{"formula": "LaYCu₂O₄", "sg": "P-3m1, No. 164", "xc": "r2SCAN+D3(BJ)", "low-frequency dielectric constant": 11.5}
{"formula": "Sr₂ScBiO₆", "sg": "R-3, No. 148", "xc": "GGA-PBEsol", "remark": "without LO-TO splitting", "highest phonon wavenumber at q = 0 (without LO–TO splitting) [1/cm]": 695}
{"formula": "MgSn₂Bi₂", "sg": "Cmc2₁, No. 36", "xc": "GGA-PBEsol", "B_0 [GPa]": 24}
{"formula": "high-temperature hexagonal barium monoaluminate", "measured": "BaAl2O4 (P63): optical gap 6.5 eV (roughly, at 10 K, by ultraviolet excitation spectroscopy, on a powder)", "xc": "GGA-PBEsol", "calculated bandgap energy [eV]": 3.94}
{"formula": "ordered Hg₀.₅Zn₀.₅S₀.₅Se₀.₅", "sg": "R3m, No. 160", "case": "-0.5% biaxial strain parallel to (0001)", "xc": "Stillinger-Weber (force field)", "E_strain [meV per atom]": 0.437, "avg. in-plane stress (+ = tension) [GPa]": -0.583}
{"formula": "ordered LaCN₂I₀.₅Br₀.₅", "sg": "Pm, No. 6", "xc": "r2SCAN meta-GGA", "volume per atom [Å3/atom]": 17.9}
{"formula": "FrPtCl₆", "sg": "R-3m, No. 166", "xc": "HSE06 hybrid DFT", "calculated bandgap energy [eV]": 0.00}
{"formula": "CsAg2Bi", "sg": "Pmmn", "xc": "GGA-PBEsol", "E_f [eV atom⁻¹]": -0.14}
{"formula": "ordered AlP₀.₄Sb₀.₆", "sg": "Imm2, No. 44", "xc": "HSE06 hybrid DFT", "calculated direct gap E_g,dir [eV]": 1.318}
{"formula": "Ga₂TaAsO₈", "sg": "Cmmm, No. 65", "xc": "N12", "remark": "doubtful", "mean clamped-ion dielectric constant": 4.843, "static refractive index n(0) averaged over directions": 2.201}
{"formula": "V₂In", "sg": "I4/mmm, No. 139", "xc": "PET-MAD-S 1.6 (machine-learned potential)", "E_f [eV atom⁻¹]": 0.02}
{"formula": "Nb₃WMo₄", "sg": "P4/mmm, No. 123", "xc": "MACE-MPA-0 (machine-learned potential)", "lowest zone-centre optic mode frequency (negative when imaginary) [1/cm]": 61.25}
{"formula": "TaAl", "sg": "P2₁3, No. 198", "xc": "TM", "volume per atom [Å3/atom]": 16.9}
{"formula": "ZrIr₅P", "sg": "P4/mmm, No. 123", "xc": "r2SCAN meta-GGA", "mean density of states in a window of roughly ±0.2 eV centred on E_F [states/eV per atom]": 0.435}
{"formula": "TlGa₂Al₃As₆", "sg": "P3m1, No. 156", "xc": "GGA-PBEsol", "B_0 [GPa]": 65}
{"formula": "Na₂CaO₂", "sg": "P-3m1, No. 164", "xc": "MS2", "calculated direct gap E_g,dir [eV]": 3.124}
{"formula": "ordered CdS₀.₄Se₀.₆", "sg": "R-3m, No. 166", "xc": "r2SCAN meta-GGA", "remark": "doubtful: the gap is so narrow that the bands may be crossed or inverted", "calculated direct gap E_g,dir [eV]": 0.436}
{"formula": "Ag2Ga2S3Te", "sg": "C2", "case": "+1.5% biaxial strain in the (010) plane", "xc": "PET-OMat-S (machine-learned potential)", "lowest zone-centre optic mode frequency (negative when imaginary) [1/cm]": 31.38}
{"formula": "LaW₂Al₄", "sg": "I4/mmm, No. 139", "xc": "HSE06 hybrid DFT", "volume per atom [Å3/atom]": 17.9}
{"formula": "CdCo₃Al₂", "sg": "P4/mmm, No. 123", "xc": "GGA-PBEsol", "B_0 [GPa]": 173}
{"formula": "InGaS2", "sg": "R3m", "xc": "r2SCAN+D4", "E_f [eV atom⁻¹]": -0.74}
{"formula": "scandium tantalate (ScTaO₄)", "sg": "I-4m2, No. 119", "xc": "GGA-PBEsol", "remark": "without LO-TO splitting", "highest phonon wavenumber at q = 0 (without LO–TO splitting) [1/cm]": 674}
{"formula": "platinum manganese (MnPt)", "sg": "Pmma, No. 51", "xc": "LDA (VWN)", "net magnetic moment μ [μB per atom]": 0.00}
{"formula": "TiTaMg₂", "sg": "P4/mmm, No. 123", "case": "in the unit cell of TiTaIn₂", "xc": "PBEsol+DMFT", "highest long-lived on-site d-electron moment in the paramagnetic (PM) phase [Bohr magnetons]": 0.877, "largest instantaneous d-shell magnetic moment [Bohr magnetons]": 1.910, "effective mass enhancement": 1.715}